Compound & Space group & System & experiment & Functional & Remark & Result \\
\hline
NbTaCN & R3m & neutral Ta vacancy defect, 28-atom cell, chemical potentials of the pure elements & - & GGA-PBE & - & formation energy 1.89 eV \\
tantalum pentoxide (Ta$_2$O$_5$) & Cmmm & (010) facet, thickness t = 19.3 Å & - & GGA-PBEsol & - & ionization potential 5.62 eV \\
Nb$_4$ZrHfC$_2$N$_4$ & C2/m & - & - & r2SCAN+rVV10 & - & density of states within about 0.4 eV of the Fermi level 0.346 states/eV per atom \\
AlGaAsSb & R3m & - & - & r2SCAN meta-GGA & - & lattice constant a 4.177 Å; lattice constant c 20.54 Å \\
BiInNi$_2$ (100) & Pmn2$_1$ & thickness t = 6.0 Å & - & PW91 & doubtful: it includes the strain energy of another functional's geometry & surface energy 0.95 J/m² \\
beta-Sn-type indium antimonide & - & - & InSb (zincblende, F-43m): formation enthalpy -0.158 eV/atom (300 K) & GGA-PBE & - & formation energy 0.00 eV per atom \\
ZrNiSi2 & Pmn21 & (100) surface, 7.7 Å film & - & DFT-LDA & doubtful: it includes the strain energy of another functional's geometry & surface energy 1.74 J/m² \\
silver tetrafluoroaurate (AgAuF$_4$) & I4/mcm & O on the F site, 6.25% O doping & - & DFT-LDA & - & net spin moment of the cell 1.001 μB; largest spin moment on one atom 0.275 μB \\
rutile germanium dioxide & - & with -2% equibiaxial strain applied parallel to (001) & unstrained GeO2 (rutile, P42/mnm): band gap 4.68 eV (10 K, optical absorption) & HSE06 hybrid DFT & - & theoretical widest gap near the Fermi level 3.281 eV; theoretical gap between filled and empty levels 3.281 eV \\
AlGaTi$_2$ (110) & Pmmm & thickness t = 6.9 Å & - & GGA-PBE & - & surface energy 1.61 J/m² \\
InGaS2 & P-6m2 & Sn substituting for Ga, 1 in 8 & - & PBE+D3(BJ) & doubtful & substitution energy 1.48 eV \\
W2Si3Ge & Amm2 & (010) surface, 9.2 Å film & - & GGA-PBE & - & mean distance to the nearest neighbour 2.541 Å; distance between the film's outermost nuclei 7.523 Å; shortest distance between two atoms 2.493 Å \\